DFT results

Q: What does HSE06 give for monoclinic Mo2VSe6 [Cm]?
A: The largest spin moment on one atom is 1.323 μB.

Q: What does r2SCAN give for orthorhombic EuI2 [Pbca]?
A: The largest spin moment on one atom is 6.986 μB.

Task: estimate the HSEsol result for the (100) surface plane of orthorhombic BaCoO3 [Cmcm] (8.5 Å film).
Answer: largest spin moment on one atom 2.177 μB

Task: estimate the HSE06 result for double perovskite Ca2FeMoO6 (remark: doubtful).
Answer: largest spin moment on one atom 4.115 μB
In the lab, it shows an ordered moment of 4 μB (for Fe, neutron diffraction).

Q: What does HSEsol give for Sb substituting for Se (site 8 of 9) in Nb4MoSSe9 [R3m] (11.1% Sb)?
A: The largest spin moment on one atom is 0.695 μB.

Task: estimate the HSE06 result for NiCr2Te4 [I41/amd] (remark: doubtful).
Answer: largest spin moment on one atom 3.210 μB

Task: estimate the vdW-DF-cx result for rhombohedral Cd8Zn8SeO15 [R3m].
Answer: largest spin moment on one atom 0.000 μB

Q: What does TASK give for an arsenic atom occupying a sulfur lattice site (As_S) (5-fold site) in monoclinic LaYS3 [P2_1/m] (1 in 24) (remark: doubtful: differences from other cells or methods may come from unequal k-meshes, smearings or other settings)?
A: The largest spin moment on one atom is 0.351 μB.

Task: estimate the mBEEF result for the (100) surface plane of monoclinic Cu2Ge3O8 [C2/m] (14.4 Å film) (remark: not the ground state).
Answer: largest spin moment on one atom 0.708 μB

Task: estimate the HISS result for cubic Cs2InCrI6 [Fm-3m] (remark: not the ground state).
Answer: largest spin moment on one atom 3.364 μB

Task: estimate the LDA result for the (111) surface of Rb2ReI6 [Fm-3m] (13.0 Å film) (remark: not the ground state).
Answer: largest spin moment on one atom 1.934 μB

Task: estimate the HSE06 result for the (11-20) surface plane of trigonal CsMnVCl6 [P312] (12.6 Å film).
Answer: largest spin moment on one atom 4.602 μB

Task: estimate the PBEsol result for a vanadium atom occupying a manganese lattice site in B2 MnPd [Pm-3m] (1 in 16) (remark: not the ground state).
Answer: largest spin moment on one atom 3.977 μB

Task: estimate the HISS result for the (11-20) surface plane of trigonal MgSnCoF6 [P312] (8.0 Å film).
Answer: largest spin moment on one atom 2.736 μB

Task: estimate the PBEsol result for monoclinic Ca5MnSe6 [C2/m].
Answer: largest spin moment on one atom 4.465 μB

Q: What does r2SCAN give for the (010) surface plane of monoclinic Pb2FeBiO6 [C2/m] (11.3 Å film) (remark: not the ground state)?
A: The largest spin moment on one atom is 2.330 μB.

Q: What does PBEsol give for Na2H4NiSe2O10 [P-1]?
A: The largest spin moment on one atom is 1.592 μB.

Task: estimate the optB86b-vdW result for a neutral vacant gallium site (Va_Ga) in monoclinic Mg3GaAlN4 [Cc] (36-atom cell).
Answer: largest spin moment on one atom 0.282 μB

Q: What does DD-RSH-CAM give for an antimony atom occupying a calcium lattice site (Sb_Ca) in orthorhombic Ca2Al2O5 [Ima2] (1 in 8) (remark: doubtful: the result may have an error that comes from the set-up or the analysis)?
A: The largest spin moment on one atom is 0.159 μB.

Q: What does BEEF-vdW give for the (001) surface plane of monoclinic NiSiO3 [C2/c] (9.7 Å film)?
A: The largest spin moment on one atom is 1.620 μB.

Q: What does PBEsol give for KVS2O8 [R-3]?
A: The largest spin moment on one atom is 1.619 μB.

Q: What does HSE06+D3(BJ) give for monoclinic V2Sn2S5Se3 [Cm] (remark: doubtful: the cells may be in different spin or electronic states, so their differences needn't come from the stated change)?
A: The largest spin moment on one atom is 1.700 μB.

Task: estimate the PBEsol result for cubic LiTl2FeF6 [Fm-3m].
Answer: largest spin moment on one atom 4.022 μB

Q: What does r2SCAN+rVV10 give for Cl substituting for O (2-fold site) in NaCdVO4 [Cmcm] (1 in 16) (remark: doubtful: differences from other cells or methods may come from unequal k-meshes, smearings or other settings)?
A: The largest spin moment on one atom is 0.705 μB.

Q: What does LDA give for the neutral hydrogen interstitial (H_i) in tetragonal CsCl2 [I4/mmm] (30-atom cell) (remark: doubtful: differences from other cells or methods may come from unequal k-meshes, smearings or other settings)?
A: The largest spin moment on one atom is 0.239 μB.

Q: What does r2SCAN+rVV10 give for a sulfur atom occupying an antimony lattice site (S_Sb) (7-fold site) in monoclinic Ba5Sb4 [P2_1/c] (1 in 16) (remark: doubtful: differences from other cells or methods may come from unequal k-meshes, smearings or other settings)?
A: The largest spin moment on one atom is 0.196 μB.

Q: What does LDA give for monoclinic MnCO3 [P2/c] (remark: not the ground state)?
A: The largest spin moment on one atom is 4.807 μB.
In the lab, MnCO3 (calcite, R-3c) shows an ordered moment of 5 μB (for Mn).

Task: estimate the r2SCAN result for monoclinic Hf2VSnS8 [P2/m].
Answer: largest spin moment on one atom 1.089 μB

Q: What does r2SCAN give for rhombohedral ZnB2CrO6 [R-3]?
A: The largest spin moment on one atom is 1.891 μB.

Task: estimate the PBEsol+U result for a gold atom occupying a copper lattice site (Au_Cu) in monoclinic Mg5CuO6 [C2/m] (1 in 4).
Answer: largest spin moment on one atom 0.725 μB

Q: What does optB88-vdW give for trigonal TlCdCrCl6 [P312]?
A: The largest spin moment on one atom is 2.793 μB.

Task: estimate the AK13 result for Er2Sn2O7 [Fd-3m].
Answer: largest spin moment on one atom 2.878 μB